Computed values

PET-MAD-S 1.6 (machine-learned potential) predicts that Ag₃BiS₄ (silver bismuth sulfide) in I-42m, No. 121 has a V/N of 25.1 Å³ per atom. r²SCAN predicts that Ca₃MgO₄ (calcium magnesium oxide) in Cmmm, No. 65 (+0.8% uniaxial strain along [001]) has a V/N of 12.8 Å³ per atom. r2SCAN+D4 gives In₅As₃S₂O in Pmm2, No. 25 a V/N of 27.7 Å³ per atom. rigid-ion Morse (force field) predicts that B1 ZnO (-1.5% uniaxial strain along [001]) has a V/N of 9.0 Å³ per atom. As measured, unstrained ZnO (P63mc) has a volume of 11.80 Å³/atom (diffraction). r²SCAN gives MgAgZn₂ intermetallic in I4/mmm, No. 139 a V/N of 16.0 Å³ per atom. HSE06 gives Ga3B4P7 in I-4m2 (at 3 GPa) a V/N of 14.7 Å³ per atom. PET-OMAD-S (machine-learned potential) predicts that Hg₄Zn₂S₃Se₃ in P3m1, No. 156 (-2.25% biaxial strain in the (0001) plane) has a V/N of 24.1 Å³ per atom. TM gives Ti₂MoNi intermetallic in P4/mmm, No. 123 a V/N of 14.5 Å³ per atom. HSE06 gives ordered Ga₀.₂In₀.₈N in Imm2, No. 44 a V/N of 14.6 Å³ per atom. GGA-PBEsol gives Ti₃Mn intermetallic in Immm, No. 71 a V/N of 14.7 Å³ per atom. r2SCAN+rVV10 gives alpha-ThSi2-type LaGe₂ in I4₁/amd, No. 141 a V/N of 23.8 Å³ per atom. GGA-PBEsol predicts that W₄AuSnC₂ (tungsten gold tin carbide) in P-6m2, No. 187 has a V/N of 14.2 Å³ per atom. PET-OMAD-S (machine-learned potential) predicts that Ga5Sb3Se3 in Pmm2 has a V/N of 27.7 Å³ per atom. LDA predicts that Zr₂N₂O in I4/mmm, No. 139 has a V/N of 17.0 Å³ per atom. HSE06 predicts that CuAgP (copper silver phosphide) in F-43m, No. 216 has a V/N of 16.3 Å³ per atom. Stillinger-Weber (force field) predicts that ZnHg₂S₃ (zinc mercury sulfide) in Cc, No. 9 has a V/N of 23.2 Å³ per atom. MACE-MPA-0 (machine-learned potential) gives FeCo₂In₄ intermetallic in I4/mmm, No. 139 a V/N of 17.5 Å³ per atom. PET-OMAD-S (machine-learned potential) predicts that RuRh₃ intermetallic in Pm-3m, No. 221 has a V/N of 13.4 Å³ per atom. MS0 predicts that B2NSb in R3m has a V/N of 12.1 Å³ per atom. r²SCAN gives NiSnP (nickel tin phosphide) in F-43m, No. 216 a V/N of 17.2 Å³ per atom. HSE06+D3(BJ) predicts that ordered GaTe₀.₇₅Se₀.₂₅ in P3m1, No. 156 (at 1.5 GPa) has a V/N of 26.4 Å³ per atom. SevenNet-0 (machine-learned potential) predicts that ordered PbGe₁.₅Si₁.₅ in Amm2, No. 38 (remark: doubtful: it relaxed to a cell whose proportions differ from the given one's by over 8%) has a V/N of 27.1 Å³ per atom. LDA predicts that CaMgTl₂BrCl₅ in P1, No. 1 (at 1 GPa) (remark: doubtful) has a V/N of 24.8 Å³ per atom. PET-OMat-S (machine-learned potential) predicts that Sr₂MgS₃ (strontium magnesium sulfide) in P-3m1, No. 164 has a V/N of 24.3 Å³ per atom.